AgGeSr in P-6m2, hexagonal | r²SCAN | bulk modulus K 47 GPa
CaGeO3 in C2/c | r²SCAN | bulk modulus K 95 GPa [measured: CaGeO3 (orthorhombic perovskite, Pnma): bulk modulus = 194 GPa (single crystal, high-pressure single-crystal X-ray diffraction)]
B2BaBi2O7 in P63/m, hexagonal | r²SCAN+rVV10 | bulk modulus K 69 GPa
Ag4YZn2 in I4/mmm, tetragonal | r²SCAN | bulk modulus K 95 GPa
Co2ZnZr2 in P4/mbm, tetragonal | r²SCAN+rVV10 | bulk modulus K 128 GPa
N2Nb2Zr in R-3m, rhombohedral | r²SCAN | bulk modulus K 255 GPa
CoIr2 in Immm | r²SCAN | bulk modulus K 300 GPa
ordered Ge0.125Si0.875O2 in Immm, orthorhombic | r²SCAN | bulk modulus K 302 GPa
Ba3MgO9Sb2 in P63/mmc, hexagonal | r²SCAN | bulk modulus K 111 GPa
ordered Sn0.25Ge0.5Si0.25 in P-4m2, tetragonal | r²SCAN | bulk modulus K 67 GPa
HLaMgSn in P4/nmm, tetragonal | r²SCAN | bulk modulus K 60 GPa
perovskite LuGaO3 in Pnma | r²SCAN | bulk modulus K 208 GPa
Hf2SbZr in P42/mmc, tetragonal | r²SCAN | bulk modulus K 116 GPa
hexagonal GaMn3 | r²SCAN | bulk modulus K 86 GPa
Cu2GeS2Te in Cc, monoclinic | r²SCAN | bulk modulus K 69 GPa
DyGa in Cmcm, orthorhombic | r²SCAN | bulk modulus K 74 GPa